Computed values

crystal & space group & case & theory & remark & average electron effective mass [m₀] & experiment \\
\hline
CClN & Pmmn & - & PBEsol+D3(BJ) & - & 0.91 & - \\
CuCdAlSe₃ & Cm & - & r2SCAN & - & 0.12 & - \\
GaAl₄As₂Sb₃ & I-4m2 & -1% (001) biaxial strain & r2SCAN & - & 0.20 & - \\
KNbO3 & Amm2 & +4.5% shear strain between [001] and [100] & mBJ & doubtful: the cells may differ in a second way, such as a distortion that only some of them made, so their differences needn't come from the stated change & 0.73 & - \\
MgS & P3m1 & - & PBEsol & - & 0.25 & - \\
GeS₂ & P4₁2₁2 & - & mBJ & - & 0.82 & - \\
RuN3O3Br & P63mc & - & rVV10 & doubtful & 7.11 & - \\
ordered NaSe₀.₅S₀.₅ & P6₃mc & +0.8% (10-10) biaxial strain & PBEsol & - & 0.33 & - \\
Sc₂Se₃ & Fddd & -1.5% axial strain in the [001] direction & BEEF-vdW & doubtful & 0.46 & - \\
C₁₀H₁₀Br₂N₂ & P-1 & under an applied pressure of 4 GPa & EV93 & - & 2.11 & - \\
Cu₃NO₃Se & R3c & - & vdW-DF-cx & - & 0.83 & - \\
Zr₃Pt₂NiGe₃ & P3m1 & +0.5% (11-20) biaxial strain & r2SCAN+SOC & doubtful & 1.19 & - \\
Ba2ULi2S5 & C2/m & - & r2SCAN & doubtful & 3.24 & - \\
Mg8Te3Se5 & Cm & - & rVV10 & - & 0.19 & - \\
AgGaS₂ & P3m1 & +1.5% axial strain in the [11-20] direction & LDA & doubtful: the cells may differ in a second way, such as a distortion that only some of them made, so their differences needn't come from the stated change & 0.28 & - \\
Ca₂ScNbO₆ & Fm-3m & - & LAK & - & 0.66 & - \\
Na₃LuCl₆ & R-3 & - & PBEsol & - & 0.41 & - \\
PtN2 & Pa-3 & +1.5% uniaxial strain along [001] & LAK & doubtful & 0.58 & - \\
Cu4Al2InBS8 & C2 & - & TM & - & 0.23 & - \\
ordered Sn₀.₅Ge₁.₅O₃ & R3 & - & HSE06 & - & 1.29 & - \\
cubic double perovskite Ba₂BiTaO₆ & - & - & MVS & - & 0.87 & - \\
Mg₃Y₂LuN₃O₃ & C2/m & lattice fixed to that of Mg₃LuSc₂N₃O₃ & r2SCAN+D3(BJ) & - & 0.21 & - \\
CH₃Cl₃Sn & Pnma & - & PBEsol+D3(BJ) & - & 0.80 & - \\
open-framework Si (Si24) & - & - & r2SCAN & - & 0.29 & Si (Fd-3m): electron mass = 0.26 mₑ (a conductivity mass) \\
HgAl₄As₄Se & R3m & - & mBEEF & - & 0.14 & - \\
C15H10Se2 & P-1 & - & r2SCAN+D3(BJ) & - & 3.48 & - \\
tetragonal Zn₃P₂ & - & +2.4% axial strain along [001] at fixed cross-section & r2SCAN & - & 0.19 & - \\
ordered Sn₀.₅Ge₀.₅O₂ & Cm & - & optPBE-vdW & - & 0.19 & - \\
C16H12N8O2 & P-1 & - & HSE06+D3 & doubtful & 5.00 & - \\
Mg2LaBiO6 & R3 & - & mBJ & - & 0.88 & - \\
C3H9ClSn & P21/m & at 2 GPa & HSE06+D3 & - & 1.32 & - \\
SO₂ & Aea2 & +2% axial strain along [010] at fixed cross-section & r2SCAN+D3(BJ) & - & 2.49 & - \\